tetragonal CoGdSi3 [#107]
functional: PBE
largest atom-resolved magnetic moment: 6.90 μB
magnetization: 0.00 T
abs((N_↑ − N_↓)/(N_↑ + N_↓)) at E_F: 0.0 %
energy by which FM order is favored over the best competing order: -1 meV per magnetic atom

orthorhombic GeVBr2Cl2 [#24]
functional: r2SCAN+U
largest atom-resolved magnetic moment: 2.51 μB
magnetization: 0.00 T
energy by which FM order is favored over the best competing order: -4.2 meV per magnetic atom

monoclinic Fe2CuNaS4 [#8]
functional: r²SCAN
largest atom-resolved magnetic moment: 3.35 μB
magnetization: 0.00 T
energy by which FM order is favored over the best competing order: -427 meV per magnetic atom

tetragonal UThSb2N2 [#129]
functional: r²SCAN
remark: the magnetic order is undecided
largest atom-resolved magnetic moment: 1.60 μB
magnetization: 0.17 T
abs((N_↑ − N_↓)/(N_↑ + N_↓)) at E_F: 4 %
energy by which FM order is favored over the best competing order: 3 meV per magnetic atom

zinc blende manganese(II) oxide
functional: r²SCAN
largest atom-resolved magnetic moment: 3.86 μB
magnetization: 0.00 T
energy by which FM order is favored over the best competing order: -277 meV per magnetic atom
lab value: MnO (Fm-3m): ordered moment = 4.79 μB (for Mn)

RbCoBr3 [Pm-3m]
functional: r2SCAN+U
largest atom-resolved magnetic moment: 2.64 μB
magnetization: 0.00 T
energy by which FM order is favored over the best competing order: -84 meV per magnetic atom
lab value: RbCoBr3 (P63/mmc): ordered moment = 3.4 μB (for Co, 4.4 K)

orthorhombic Ni4CoLa [#65]
functional: r²SCAN
largest atom-resolved magnetic moment: 1.92 μB
magnetization: 0.44 T
abs((N_↑ − N_↓)/(N_↑ + N_↓)) at E_F: 58 %
energy by which FM order is favored over the best competing order: 26 meV per magnetic atom

monoclinic CrNaH4 [#4]
functional: r²SCAN
largest atom-resolved magnetic moment: 2.09 μB
magnetization: 0.00 T
energy by which FM order is favored over the best competing order: -121 meV per magnetic atom

K2Co2O5 [R-3m]
functional: r2SCAN+U
largest atom-resolved magnetic moment: 2.76 μB
magnetization: 0.00 T
energy by which FM order is favored over the best competing order: -481.3 meV per magnetic atom

half-Heusler SnIrTi
functional: PBE
largest atom-resolved magnetic moment: 0.19 μB
magnetization: 0.07 T
abs((N_↑ − N_↓)/(N_↑ + N_↓)) at E_F: 8 %
energy by which FM order is favored over the best competing order: 0.5 meV per magnetic atom

tetragonal VNbBa2O6 [#139]
functional: r2SCAN+U
largest atom-resolved magnetic moment: 1.49 μB
magnetization: 0.00 T
energy by which FM order is favored over the best competing order: -35 meV per magnetic atom

tetragonal AlAu2Mn2 [#139]
functional: r²SCAN
largest atom-resolved magnetic moment: 3.95 μB
magnetization: 0.00 T
abs((N_↑ − N_↓)/(N_↑ + N_↓)) at E_F: 0.0 %
energy by which FM order is favored over the best competing order: -286 meV per magnetic atom

tetragonal Ni2HgO4 [#88]
functional: r2SCAN+U
largest atom-resolved magnetic moment: 1.05 μB
magnetization: 0.30 T
energy by which FM order is favored over the best competing order: 6 meV per magnetic atom

monoclinic Fe5NiO8 [#10]
functional: r2SCAN+U
largest atom-resolved magnetic moment: 3.92 μB
magnetization: 0.15 T
energy by which FM order is favored over the best competing order: -162 meV per magnetic atom

MnCoPt2Al2 [P4/mmm]
functional: r²SCAN
remark: the magnetic order is undecided
largest atom-resolved magnetic moment: 4.15 μB
magnetization: 0.00 T
abs((N_↑ − N_↓)/(N_↑ + N_↓)) at E_F: 0.0 %
energy by which FM order is favored over the best competing order: -3.7 meV per magnetic atom

cubic iron orthogermanate [#227]
functional: r2SCAN+rVV10
largest atom-resolved magnetic moment: 3.46 μB
magnetization: 1.28 T
abs((N_↑ − N_↓)/(N_↑ + N_↓)) at E_F: 99 %
energy by which FM order is favored over the best competing order: 21 meV per magnetic atom
lab value: ordered moment = 3 μB (for Fe, give or take 0.1, in a non-coplanar order with six propagation vectors, by neutron diffraction, on a single crystal)

rhombohedral PtUGe [#160]
functional: r²SCAN
remark: the magnetic order is undecided
largest atom-resolved magnetic moment: 1.91 μB
magnetization: 0.35 T
abs((N_↑ − N_↓)/(N_↑ + N_↓)) at E_F: 94 %
energy by which FM order is favored over the best competing order: 3.8 meV per magnetic atom

tetragonal Cu2Li2O3 [#123]
functional: r²SCAN
largest atom-resolved magnetic moment: 0.43 μB
magnetization: 0.00 T
abs((N_↑ − N_↓)/(N_↑ + N_↓)) at E_F: 0.0 %
energy by which FM order is favored over the best competing order: -28 meV per magnetic atom

monoclinic CoSc2Ge2 [#12]
functional: r²SCAN
largest atom-resolved magnetic moment: 0.97 μB
magnetization: 0.00 T
abs((N_↑ − N_↓)/(N_↑ + N_↓)) at E_F: 0.0 %
energy by which FM order is favored over the best competing order: -7 meV per magnetic atom

MnP-type iron(II) sulfide
functional: r2SCAN+rVV10
largest atom-resolved magnetic moment: 3.16 μB
magnetization: 0.00 T
abs((N_↑ − N_↓)/(N_↑ + N_↓)) at E_F: 0.0 %
energy by which FM order is favored over the best competing order: -199 meV per magnetic atom
lab value: FeS (hexagonal): ordered moment = 4 μB (for Fe, neutron diffraction)

monoclinic VCoO3F [#11]
functional: r2SCAN+U
largest atom-resolved magnetic moment: 2.59 μB
magnetization: 0.00 T
energy by which FM order is favored over the best competing order: -1.4 meV per magnetic atom

monoclinic Ir2FeNaO8 [#13]
functional: r2SCAN+U
largest atom-resolved magnetic moment: 3.89 μB
magnetization: 0.00 T
energy by which FM order is favored over the best competing order: -33 meV per magnetic atom

HfTi2Cr3Ge3 [P21/c]
functional: r²SCAN
largest atom-resolved magnetic moment: 2.81 μB
magnetization: 0.00 T
abs((N_↑ − N_↓)/(N_↑ + N_↓)) at E_F: 0.0 %

Mn3Fe [P-3m1]
functional: PBE
largest atom-resolved magnetic moment: 1.58 μB
magnetization: 0.00 T
abs((N_↑ − N_↓)/(N_↑ + N_↓)) at E_F: 0.0 %

tetragonal Mn4KSb2As [#123]
functional: PBE
largest atom-resolved magnetic moment: 3.47 μB
magnetization: 0.00 T
abs((N_↑ − N_↓)/(N_↑ + N_↓)) at E_F: 0.0 %
energy by which FM order is favored over the best competing order: -87 meV per magnetic atom

hexagonal Pt8YbRb [#191]
functional: r²SCAN
largest atom-resolved magnetic moment: 0.40 μB
magnetization: 0.00 T
abs((N_↑ − N_↓)/(N_↑ + N_↓)) at E_F: 0.0 %
energy by which FM order is favored over the best competing order: -10 meV per magnetic atom

rhombohedral RuFeRa2O6 [#160]
functional: r2SCAN+U
largest atom-resolved magnetic moment: 3.90 μB
magnetization: 0.00 T
energy by which FM order is favored over the best competing order: -61 meV per magnetic atom

cubic Ti4GaS8 [#216]
functional: PBE
largest atom-resolved magnetic moment: 0.36 μB
magnetization: 0.00 T
abs((N_↑ − N_↓)/(N_↑ + N_↓)) at E_F: 0.0 %
energy by which FM order is favored over the best competing order: -12 meV per magnetic atom

Na2Pb2Fe5O11 [P1]
functional: r2SCAN+rVV10
largest atom-resolved magnetic moment: 3.84 μB
magnetization: 0.17 T
energy by which FM order is favored over the best competing order: -60 meV per magnetic atom

stibivanite (VSb2O5) [C2/c]
functional: r2SCAN+U
largest atom-resolved magnetic moment: 0.69 μB
magnetization: 0.00 T
energy by which FM order is favored over the best competing order: -2 meV per magnetic atom

orthorhombic CrCsBr2Cl [#20]
functional: r2SCAN+rVV10
largest atom-resolved magnetic moment: 3.46 μB
magnetization: 0.00 T
energy by which FM order is favored over the best competing order: -13 meV per magnetic atom

α-manganese oxyhydroxide
functional: r2SCAN+U
largest atom-resolved magnetic moment: 3.31 μB
magnetization: 0.00 T
energy by which FM order is favored over the best competing order: -33 meV per magnetic atom